In the lab, Ge (Fd-3m) shows a = 5.658 Å (diamond, single crystal, 298 K, undoped). r²SCANh predicts that diamond-cubic Ge (Fd-3m) has a lattice constant a of 5.658 Å.
In experiments on LaPO4 (P21/c), a = 6.839, b = 7.075, c = 6.508 Å (monazite, P21/n setting, powder XRD, on the paper's own axes). r²SCAN0 predicts that monazite LaPO₄ has a lattice constant a of 6.485 Å, a lattice constant b of 7.067 Å, a lattice constant c of 8.261 Å and a cell angle β of 126.42 degrees.
When B4C (R-3m) is measured, a = 5.597, c = 12.072 Å (powder XRD). optB86b-vdW predicts that rhombohedral B₄C has a lattice constant a of 5.642 Å and a lattice constant c of 12.108 Å.
As measured, Na5Al3F14 (P4/mnc) has a = 7, c = 10.39 Å (chiolite, powder, 298 K, X-ray diffraction). BLYP predicts that chiolite (Na₅Al₃F₁₄) has a lattice constant a of 7.189 Å and a lattice constant c of 10.614 Å.